| Crystal | Symmetry | Case | Method | Remark | Result | expt. |
|---|---|---|---|---|---|---|
| Heusler AlRu₂Ti | Fm-3m | - | LAK | - | formation energy -0.87 eV atom⁻¹ | - |
| γ-ZrH | P42/mmc | -0.8% biaxial strain in the (001) plane | PET-MAD-S 1.6 (machine-learned potential) | - | atomic volume 13.0 Å3/atom | unstrained ZrH (P42/mmc): volume = 13.01 Å³/atom (diffraction) |
| SnCu₂Te₃ | Cc | chemically ordered, Cc | PET-OMat-S (machine-learned potential) | - | relative energy vs. Imm2 ordering 0.641 meV/atom | - |
| SnHgCu₂S₄ | Aem2 | - | SevenNet-l3i5 (machine-learned potential) | - | atomic volume 22.2 Å3/atom | - |
| Mn2Rh3Bi | P-3m1 | - | PBEsol | - | ρ 11.42 g/cm^3; ⟨dNN⟩ 2.613 angstrom; lattice constant a 4.373 angstrom; c 5.512 angstrom; ⟨dNN⟩ (Bi site, 8-fold coordination) 2.737 angstrom | - |
| GaCu₂AgTe₄ | I-42m | +2% (001) biaxial strain | HSE06 | - | calculated VBM–CBM gap 0.00 eV | - |
| WSiC₂ | P6₃mc | - | PET-OMAD-S (machine-learned potential) | - | Hill-averaged shear modulus GH 76.64 GPa; Hill Young's modulus EH 206.6 GPa; elastic stiffness coefficient c11 321.0 GPa; elastic stiffness coefficient c12 141.4 GPa; elastic stiffness coefficient c13 179.1 GPa; elastic stiffness coefficient c33 424.7 GPa | - |
| Sc₂Sr₂O₅ | P4/mmm | - | r2SCAN | - | lattice constant a 4.083 angstrom; c 7.846 angstrom; ρ 4.381 g/cm^3; ⟨dNN⟩ 2.184 angstrom | - |
| CrB-type MnB | - | +2% (001) biaxial strain | HSE06 | - | density of states within about 0.2 eV of the Fermi energy 0.260 states/eV per atom; electron spin polarization in an energy window around EF -10.96 %; highest spin moment of any atom 2.750 Bohr magnetons | - |
| CoCdCsH₆ | P312 | at a pressure of 9 GPa | PBEsol | doubtful: two programs disagree under PBEsol | hole effective mass (harmonic mean over directions) 7.515 m₀ | - |
| HfMg₂GeO₆ | R3 | R3 chemical order, 100% hetero-pairs | HSE06 | - | energy relative to the R3 ordering with 46% unlike pairs -0.426 meV/atom | - |
| VSr₃N₃ | Cmcm | - | evGW0@r²SCAN | - | calculated direct gap Eg,dir 1.874 eV | - |
| Ni₂Co₃IrRu₂ | Pmmm | -1.5% (001) biaxial strain | PET-OMat-S (machine-learned potential) | - | total energy per atom referenced to zero strain 5.770 meV/atom; average in-plane stress (σxx + σyy)/2 (tensile > 0) -5.216 GPa | - |
| B-Ta₂O₅ | C2/c | -1% (100) biaxial strain | HSE06 | - | largest O–ligand distance in the first coordination shell 2.133 angstrom; ε⊥ (normal to the (100) plane) 0.500 % | - |
| n-butane (C₄H₁₀) | - | -1.2% (001) biaxial strain | HSE06+D3 | - | ρ 0.907 g/cm^3; ⟨dNN⟩ 1.093 angstrom; shortest C–neighbor distance in the first coordination shell 1.091 angstrom; largest C–ligand distance in the first coordination shell 1.096 angstrom | - |
| RhNiAl₃ | P3m1 | - | r2SCAN | - | density of states within about 0.2 eV of the Fermi energy 0.380 states/eV per atom; Hill-averaged shear modulus GH 80.30 GPa; Hill Young's modulus EH 204.6 GPa; elastic stiffness coefficient c11 244.4 GPa; elastic stiffness coefficient c12 102.8 GPa; elastic stiffness coefficient c13 90.55 GPa | - |
| VTiTa₂C₃ | Cm | - | PET-OMat-S (machine-learned potential) | - | formation energy -0.72 eV atom⁻¹ | - |
| BiScS₃ | P-1 | P-1 chemical order, 75% hetero-pairs | PBEsol | - | atomic volume 24.0 Å3/atom | - |
| TlHgCuTe₃ | Cm | - | r2SCAN | - | atomic volume 32.7 Å3/atom | - |
| NiCo₂Mn | I-4m2 | - | r2SCAN | - | density of states within about 0.2 eV of the Fermi energy 0.783 states/eV per atom; average electron speed at the Fermi level 3.138 10⁵ m/s; electron spin polarization in an energy window around EF -61.50 %; highest spin moment of any atom 3.525 Bohr magnetons | - |
| CoCu5 | Cmmm | at 5 GPa | WC | - | density of states within about 0.2 eV of the Fermi energy 0.815 states/eV per atom; electron spin polarization in an energy window around EF -61.63 %; highest spin moment of any atom 1.188 Bohr magnetons | - |
| Ni₂AgAsO₆ | R3 | without spin polarization | MS-B86bl | - | density of states within about 0.2 eV of the Fermi energy 0.808 states/eV per atom | - |
| 1T-ZrTe₂ | P-3m1 | - | HSEsol | - | density of states within about 0.2 eV of the Fermi energy 0.150 states/eV per atom | - |
| ordered SnS₀.₅Te₀.₅ | P4/mmm | - | r2SCAN | - | atomic volume 28.6 Å3/atom | - |